Simulation summary

When VRhCoIr (No. 47) (biaxially strained by +1.6% in the (001) plane) is calculated with PET-OMat-S (machine-learned potential), the average volume per atom is 13.2 Å^3/atom. As measured, Ba3SrTa2O9 (P-3m1) has a = 5.95, c = 7.47 Å (powder). We ran HSE06 on Ba3SrTa2O9 (P-3m1) (remark: doubtful: two programs disagree under PBEsol) and found that its c is 7.642 angstrom. We ran MACE-MPA-0 (machine-learned potential) on Hf2V3Fe (No. 166) and found that its second-order elastic constant C44 is 66.37 GPa, its Poisson's ratio from the Hill-averaged bulk and shear moduli is 0.344, its longitudinal wave velocity of the polycrystalline aggregate is 4.892 km s⁻¹, its transverse elastic wave velocity in the polycrystal is 2.388 km s⁻¹ and its elastic-constant Debye temperature TD is 319.2 K. When C4H12Br4FeAs (No. 216) is calculated with r2SCAN, the largest local magnetic moment (spin contribution) is 3.837 Bohr magnetons.